Simulation summary

## Ga4InP4As (R3m)
GFN1-xTB (tight binding) results
compression modulus: 69 GPa

## CSi₅ (Imm2, orthorhombic)
GFN1-xTB (tight binding) results
compression modulus: 113 GPa

## In₃GaP₄ (P4̄3m, cubic)
PET-OMAD-S (machine-learned potential) results
compression modulus: 67 GPa

## HfCo₃ (R3̄m, rhombohedral)
PET-OMat-S (machine-learned potential) results
compression modulus: 156 GPa

## RuNiGeSi (Pm, monoclinic)
MACE-MPA-0 (machine-learned potential) results
compression modulus: 160 GPa

## Li₂InAl (Fm3̄m, cubic), on the lattice of Li2AgAl
PET-MAD-S 1.6 (machine-learned potential) results
compression modulus: 59 GPa

## GeSi7C7Sn (P3m1)
GFN1-xTB (tight binding) results
compression modulus: 173 GPa

## cadmium monosulfide (CdS) (F4̄3m, cubic), on the lattice of CdSe
r²SCAN results
compression modulus: 32 GPa
observed: unstrained CdS (P63mc): bulk modulus 61.5 GPa

## PSN (Pb₂ScNbO₆) (Amm2, orthorhombic)
SevenNet-l3i5+D3(BJ) (machine-learned potential) results
compression modulus: 105 GPa

## GaAl4P5 (Imm2)
LDA results
compression modulus: 89 GPa

## rock-salt HfN (Fm-3m)
PBEsol results
compression modulus: 292 GPa
observed: bulk modulus 306 GPa (rock salt, from single-crystal elastic constants)

## Hf3ZrN4 (C2/m)
PET-OMat-S (machine-learned potential) results
compression modulus: 249 GPa

## ZrPtSi (Pnma, orthorhombic)
PBEsol results
compression modulus: 200 GPa

## aluminum orthoarsenate (AlAsO₄) (I4̄, tetragonal)
PBEsol results
compression modulus: 22 GPa
observed: AlAsO4 (low-quartz type, P3121): bulk modulus 36 GPa (single crystal, single-crystal X-ray diffraction in diamond-anvil cell)

## MgHgS₂ (R3m, rhombohedral)
PBEsol results
compression modulus: 58 GPa

## ZrSi₃Ge₄ (Cm, monoclinic)
PET-MAD-S 1.6 (machine-learned potential) results
compression modulus: 79 GPa

## cobalt metal (Co) (Fm3̄m, cubic)
AM05 results
compression modulus: 234 GPa
observed: bulk modulus 187 GPa (fcc)

## AlN (Fm-3m)
MACE-MPA-0 (machine-learned potential) results
compression modulus: 249 GPa
observed: bulk modulus 295 GPa (powder, diamond anvil cell equation of state)

## CoPtNi (P3m1, trigonal)
EAM (force field) results
compression modulus: 187 GPa

## BiSbSe₃ (C2/m, monoclinic)
PET-OMat-S+D3(BJ) (machine-learned potential) results
compression modulus: 38 GPa

## indium monoiodide (InI) (Cmcm, orthorhombic)
r²SCAN results
compression modulus: 14 GPa

## FeCoSn₂ (P6/mmm, hexagonal)
MACE-MPA-0 (machine-learned potential) results
compression modulus: 122 GPa

## WMo3S6Se2 (Cm)
PET-OMat-S+D3(BJ) (machine-learned potential) results
compression modulus: 56 GPa

## Zn₂NI (P3m1, trigonal)
PET-OMAD-S+D3(BJ) (machine-learned potential) results
compression modulus: 58 GPa

## Na₂TaNbO₆ (Fm3̄m, cubic)
PBE results
compression modulus: 188 GPa

## Sn₂Pb₅Si (R3m, rhombohedral)
PET-OMAD-S (machine-learned potential) results
compression modulus: 33 GPa

## simple cubic elemental tin
PBE results
compression modulus: 45 GPa
observed: Sn (β, I41/amd): bulk modulus 58.2 GPa (293 K)

## RbLaSn2O6 (P4/mmm)
PBEsol results
compression modulus: 155 GPa

## hafnium(IV) selenide (HfSe₂) (Pa3̄, cubic)
rev-vdW-DF2 results
compression modulus: 92 GPa

## body-centered tetragonal zinc monoxide
SevenNet-l3i5+D3(BJ) (machine-learned potential) results
compression modulus: 123 GPa
observed: ZnO (zincite, P63mc): bulk modulus 138.9 GPa (polycrystal, 298 K, isothermal, 99% dense, ultrasonic interferometry)

## In₂AlPAs₂ (I4̄m2, tetragonal)
LDA results
compression modulus: 68 GPa

## Ti₃CoNi₄Si₄ (Pm, monoclinic)
PET-OMat-S (machine-learned potential) results
compression modulus: 172 GPa